First-principles data

At the DFT (r2SCAN) level, V<sub>2</sub>AlC MAX phase shows a formation energy of -0.6 eV/atom. Experiment gives V2AlC (P63/mmc) a formation enthalpy of -188.3 kJ/mol, or -0.4879 eV/atom (298 K, from measured equilibrium temperature).

At the DFT-PBEsol level, tetragonal LaGe<sub>2</sub>Al<sub>2</sub> (space group I4/mmm) shows a formation energy of -0.5 eV/atom.

According to DFT (r2SCAN), hexagonal Zr<sub>6</sub>GaGe (space group P-6m2) has a formation energy of -0.4 eV/atom.

At the DFT-PBEsol level, cubic RhNiAl<sub>2</sub> (space group Fm-3m) shows a formation energy of -0.8 eV/atom.

According to r²SCAN+rVV10, monoclinic ZnPt<sub>2</sub>Si<sub>2</sub> (space group C2/m) has a formation energy of -0.5 eV/atom.

According to vdW-DF3-opt2, Pd2AuZn6 (space group P-62m) has a formation energy of -0.3 eV/atom.

At the DFT-PBEsol level, tetragonal CaAl<sub>3</sub>Au<sub>4</sub> (space group P4/mmm) shows a formation energy of -0.4 eV/atom.

According to r²SCAN+rVV10, orthorhombic ScAuTe<sub>3</sub> (space group Cmc2<sub>1</sub>) has a formation energy of -0.6 eV/atom.

According to WC, tetragonal CaSnS<sub>2</sub> (space group P4/nmm) (P21/m before relaxation) has a formation energy of -1.3 eV/atom.

According to SCAN+rVV10, CuAu-ordered CuAlSe<sub>2</sub> (space group P-4m2) has a formation energy of -0.7 eV/atom.

At the DFT (r2SCAN) level, cubic Ti<sub>6</sub>ZnSi (space group Pm-3) shows a formation energy of -0.3 eV/atom.

At the LAK level, cubic Cs<sub>6</sub>OTe<sub>2</sub> (space group Fm-3m) shows a formation energy of -1.2 eV/atom.